Compound  Space group  System  Theory  Remark  Result  observed
IrMo3Zr2  #166  +1.5% shear deformation between [11-20] and [1-100]  r²SCAN  without LO-TO splitting  highest Γ-point phonon frequency 297 cm-1  -
silver hexafluoroantimonate  #148  -  TASK  doubtful  hole effective mass m_h* harmonically averaged over directions 5.784 m0  -
SnCaSr2O  #123  -  r²SCAN  -  calculated density 4.528 g/cm³; average nearest-neighbour interatomic distance 2.715 Å; Ca–neighbour distance averaged over the 2 closest atoms 2.460 Å; Sr–neighbour distance averaged over the 2 closest atoms 2.554 Å  -
LiNbO3-type MgTiO3  R3c  -  r2SCAN+D3(BJ)  doubtful  effective mass of electrons 1.92 m0  -
InSb3SeTe5  #160  -  vdW-DF2  -  formation energy -0.17 eV atom⁻¹  -
Ag2MgGeS4  #111  -  MVS  -  effective mass of electrons 0.33 m0  -
PtCu  Pm-3m  -  r²SCAN  -  average volume per atom 13.4 A^3/atom  -
Mg2SeCl2  #164  -  rev-vdW-DF2  -  average volume per atom 21.8 A^3/atom  -
magnesium metavanadate  #12  at 4 GPa  DD-r2SCANH  -  theoretical min. direct gap 4.299 eV  -
Ca2SrAs2  #164  -2.4% equibiaxial strain in (0001)  mBEEF  -  average volume per atom 30.5 A^3/atom  -
Ni2YSi2  #139  -2% equibiaxial strain in (110)  GGA-PBEsol  -  DOS within ~0.2 eV of E_F 0.584 states/eV per atom; E(ε) − E(0) 9.130 meV per atom; average in-plane stress (σ_xx + σ_yy)/2 (tensile > 0) -4.942 GPa  -
HfPbGe2O8  Pmmm  -  AM05  -  hole effective mass m_h* harmonically averaged over directions 1.574 m0  -
PbGeSi2O8  #71  -  HSE  -  theoretical energy gap 3.55 eV  -
Fr2RhF5  P4/mmm  -  DFT-LDA  -  total magnetic moment per atom 0.02 μB per atom  -
Al3Ga2RuSc3  #189  -  GGA-PBEsol  -  lowest optical phonon frequency at Γ (imaginary shown as negative) 134.5 cm-1; phonon-induced electrical resistivity parallel to the basal plane at 300 K 29.52 uOhm cm; phonon-limited resistivity along the c axis at 300 K 23.75 uOhm cm; EPC constant λ 0.265; conduction-electron mean free path at 300 K 7.402 nm  -
ZnCs2H4  #139  -  AM05  -  theoretical energy gap 1.51 eV  -
Ga2AlAu3O6  #12  -  r²SCAN  without LO-TO splitting  highest Γ-point phonon frequency 692 cm-1  -
Ca2Zn3SSe4  R3m  -  r2SCAN+D3(BJ)  -  ε_∞ (isotropic average) 5.163; directionally averaged long-wavelength refractive index 2.272  -
Al3Ti6CN2  #12  in the Hf6Al3CN2 lattice  GGA-PBEsol  -  DOS within ~0.4 eV of E_F 0.657 states/eV per atom  -
CClN  #59  at 6 GPa  HSE06+D3  without LO-TO splitting  highest Γ-point phonon frequency 2374 cm-1  CClN (Pmmn) at ambient pressure: highest zone-centre phonon 2210 cm⁻¹ (polycrystal, 78 K, Raman)
LaRhSi  P4/nmm  -  SCAN  -  DOS within ~0.2 eV of E_F 0.238 states/eV per atom  -
Ga2Rb2SiGe  #187  +2% equibiaxial strain in (0001)  GGA-PBEsol  -  average volume per atom 29.9 A^3/atom  -
ZnCoB  P4/nmm  -  GGA-PBEsol  -  B_0 189 GPa  -
La2S2Se  Immm  -  r²SCAN  -  polycrystalline transverse sound velocity 1.971 km s⁻¹; elastic Debye temperature θ_D 205.1 K  -